DFT results

BTeZr2 [P63/mmc, hexagonal]; GGA-PBE; energy of formation: -0.8 eV/atom
BCuN2Na2 [I4/mmm, tetragonal]; HSE06, of the electrons alone, at long wavelengths; birefringence: 0.665; refractive index: 2.022
AgAsMn [P4/nmm, tetragonal]; r2SCAN+rVV10; density-of-states mass of the electrons: 0.13 mₑ; electron mass in the lightest direction: 0.11 mₑ; electron mass in the heaviest direction: 0.23 mₑ; electrons' distance to the next band at their edge: 1.24 eV; density-of-states mass of the holes: 1.78 mₑ; hole mass in the lightest direction: 1.04 mₑ
AlClO [Pca21, orthorhombic]; r2SCAN+rVV10; calculated Kane energy of the transition across the least direct gap: 0.86 eV
MgV2CN2 [P-3m1]; r²SCAN; energy of formation: -1.0 eV/atom
Pd3AuTl2Se [P4/nmm]; a learned potential, harmonic, on a structure that the potential relaxed and DFT didn't; lowest optical phonon at Γ (negative if imaginary) by a learned potential: 28 cm⁻¹; highest phonon at Γ without the LO shift by a learned potential: 184 cm⁻¹; lowest phonon among the waves that double the cell (negative if imaginary) by a learned potential: 5 cm⁻¹; most imaginary phonon (negative, or 0 if there is none) by a learned potential: 0 cm⁻¹; top of the phonon spectrum by a learned potential: 197 cm⁻¹; mean phonon frequency by a learned potential: 102 cm⁻¹
KAgSe [P4/nmm]; r2SCAN+rVV10; net moment: 0.0 μB/atom
Ba3Sr2CaO6 [Pmm2]; r²SCAN; largest coupling of a longitudinal thickness vibration: 5.1 %; largest longitudinal piezoelectric strain coefficient: 13.5 pC/N; largest longitudinal piezoelectric stress coefficient: 1.36 C/m²; largest transverse coefficient e31,f of a clamped film: 0.90 C/m²; largest longitudinal piezoelectric voltage coefficient: 47.6 mV m/N; largest harvesting figure e31,f²/ε: 2.9 GPa
GeI3Li [Cm, monoclinic]; r²SCAN; net moment: 0.0 μB/atom
GeHgLi2Se4 [I-42m, tetragonal]; the Wannier-Mott model (on r2SCAN's masses and permittivity); radius of the exciton by the Wannier-Mott model: 28.6 Å; binding energy of the exciton by the Wannier-Mott model: 0.039 eV
BNTi2 [Cmcm, orthorhombic]; r2SCAN+rVV10; net moment: 0.0 μB/atom
Rh2Te [Fm-3m]; r²SCAN; density: 10.21 g/cm³; cohesive energy: 4.60 eV/atom; states at Fermi level: 0.808 per eV per atom
CoLiO2 [P63mc, hexagonal], nonmagnetic calculation; r2SCAN+U; volume: 9 Å³/atom; vs expt.: CoLiO2 (R-3m): volume 8.04 Å³/atom (298 K, diffraction)
Li8O6Si [Cm, monoclinic]; HSE; calculated least direct gap: 6.29 eV; density: 2.17 g/cm³; energy above competing phases: 43 meV/atom
monoclinic LaO4V; r²SCAN; shear modulus: 43 GPa; Young's modulus: 112 GPa
GeHKSi [P-3m1, trigonal]; r2SCAN with independent particles and r2SCAN's gap, where absorption reaches 1 per μm; photon energy at which absorption reaches 1 per μm: 1.89 eV
LiAu8 [I4/mmm]; r²SCAN; density: 17.14 g/cm³; energy above competing phases: -1 meV/atom; cohesive energy: 3.38 eV/atom; states at Fermi level: 0.27 per eV per atom
Ge3NiP4 [I-42m, tetragonal]; HSE; calculated least direct gap: 0.57 eV
gamma-GeSe4Sr2; r2SCAN+rVV10; density-of-states mass of the electrons: 0.46 mₑ; electron mass in the lightest direction: 0.40 mₑ; electron mass in the heaviest direction: 0.61 mₑ; electrons' distance to the next band at their edge: 0.82 eV; density-of-states mass of the holes: 2.27 mₑ; hole mass in the lightest direction: 1.27 mₑ
CaGeMgO4 olivine; r2SCAN+rVV10; density: 3.77 g/cm³; energy above competing phases: 5 meV/atom; cohesive energy: 5.52 eV/atom
GaLaO6Te [P312, trigonal], start: r²SCAN; G0W0 from r2SCAN; least direct gap by G0W0 from r2SCAN: 6.10 eV; excess of the least direct gap over the band gap by G0W0 from r2SCAN: 0.15 eV
CdCs2O6Se2 [R-3m, rhombohedral]; r²SCAN; volume: 19 Å³/atom; vs expt.: volume 18.52 Å³/atom (298 K, diffraction)
PaVB2 [Pnma]; r²SCAN; root-mean-square Fermi velocity: 1.51 10⁵ m/s
AcIO [P4/nmm, tetragonal]; r2SCAN, of the electrons alone, at long wavelengths; birefringence: 0.081; refractive index: 2.078
Ca2GeMg2Si [P4mm, tetragonal]; an independent-particle absorption spectrum (r2SCAN, shifted to G0W0's gap); calculated height of the onset of absorption above the band gap: 0.16 eV
TlTaBr5Cl3 [P-1]; r2SCAN+rVV10 (remark: without LO-TO splitting); top optical phonon: 362 cm-1
As2Br2Ca2Th [R-3m, rhombohedral], carriers: electrons; HSE06 with spin-orbit coupling where it matters; mean electron mass: 0.54 m_e
O14Rb3Ta3V2 [P31m, trigonal]; r²SCAN; energy of formation: -2.8 eV/atom
AlCs2F6Rb [Fm-3m, cubic]; HSE; calculated band gap: 8.9 eV
orthorhombic HgO; r2SCAN+rVV10; density: 11.23 g/cm³; energy above competing phases: -414 meV/atom; cohesive energy: 2.24 eV/atom; vs expt.: density 11.14 g/cm³ (293 K, red form), cohesive energy 401.32 kJ/mol (enthalpy of atomisation at 298.15 K)
LiCa2C3H [P4/mbm]; DD-r2SCANH; excess of the least direct gap over the band gap by DD-r2SCANH: 0.39 eV
CaLaLiSe3 [Imm2, orthorhombic]; HSE; calculated band gap: 2.5 eV